DFT results

HoNiGa4 in Cmcm, no spin | DFT (r2SCAN) | volume per atom: 17 Å3/atom [experimental value: HoNiGa4 (Cmcm): volume 16.76 Å³/atom (diffraction)]
NiAs-type titanium monoantimonide | DFT-PBEsol | volume per atom: 21 Å3/atom [experimental value: volume 22.91 Å³/atom (diffraction)]
tetragonal Al2 Pd1 Tc1 in P4/mmm, No. 123 | DFT (r2SCAN) | volume per atom: 14 Å3/atom
monoclinic C6 Ti5 Zr1 in C2/m, No. 12 | DFT (r2SCAN) | volume per atom: 11 Å3/atom
cubic tin(II) telluride, non-spin-polarized | HSEsol | volume per atom: 31 Å3/atom [experimental value: SnTe (Fm-3m): volume 31.11 Å³/atom (diffraction)]
triclinic Bi17 O36 Rh1 Y6 in P1, No. 1, non-spin-polarized | DFT (r2SCAN) | volume per atom: 17 Å3/atom
orthorhombic Ge1 Pt1 S1 in Pca21, No. 29 | DFT (r2SCAN) | volume per atom: 17 Å3/atom
hexagonal Co3 Fe1 Nb2 in P63/mmc, No. 194 | DFT (r2SCAN) | volume per atom: 13 Å3/atom
rock-salt VH in Fm-3m | DFT (r2SCAN) | volume per atom: 8 Å3/atom
orthorhombic Bi1 Pd2 Pt1 in Pmma, No. 51 | MS2 | volume per atom: 17 Å3/atom
orthorhombic strontium pyrotantalate in Cmcm, No. 63 | DFT (r2SCAN) | volume per atom: 14 Å3/atom [experimental value: Sr2Ta2O7 (Cmc21): volume 13.84 Å³/atom (diffraction)]
tetragonal zirconium tetrafluoride in I4/mmm, No. 139 | r2SCAN+rVV10 | volume per atom: 13 Å3/atom [experimental value: ZrF4 (P42/m): volume 12.04 Å³/atom (293 K, diffraction)]